{"compound": "orthorhombic VTi2Si3", "space_group": "Amm2, orthorhombic", "system": "-1.6% biaxial strain parallel to (100)", "method": "PET-OMat-S (machine-learned potential)", "energy relative to the unstrained cell [meV/atom]": 3.396, "mean in-plane stress, positive in tension [GPa]": -2.600}
{"compound": "orthorhombic ordered Ta2.5Nb1.5Pt", "space_group": "Amm2, orthorhombic", "method": "DFT-PBEsol", "formation energy [eV/atom]": -0.22}
{"compound": "alpha-ZrBaP2O8", "method": "DFT-r2SCAN", "calculated smallest direct gap [eV]": 5.006}
{"compound": "tetragonal GaMgZn2Sr", "space_group": "I4mm, tetragonal", "method": "DFT-r2SCAN", "density [g/cm³]": 4.678, "mean distance to the nearest neighbour [Å]": 2.763, "lattice constant a [Å]": 4.491, "lattice constant c [Å]": 11.00, "mean distance from the Mg site to its 5 nearest neighbours [Å]": 2.720}
{"compound": "tetragonal ordered Cd0.5Hg0.25Zn0.25S", "space_group": "P-4m2, tetragonal", "method": "AM05", "hole mass (harmonic mean over directions) [m_e]": 0.242}
{"compound": "Se", "space_group": "C2/m", "method": "r2SCAN+D3(BJ)", "remark": "without LO-TO splitting", "highest zone-center phonon [cm-1]": 393, "experiment": "Se (trigonal, P3121): highest zone-centre phonon 233 cm⁻¹ (vibrational spectroscopy)"}
{"compound": "orthorhombic Ga2BP3", "space_group": "Cmc21, orthorhombic", "method": "DFT-r2SCAN", "mean electronic relative permittivity": 9.736, "long-wavelength refractive index (mean over directions)": 3.120}
{"compound": "orthorhombic VCa2O3", "space_group": "Immm, orthorhombic", "system": "-1.6% uniaxial deformation along [010]", "method": "PBEsol+U+SOC", "calculated band gap [eV]": 2.41}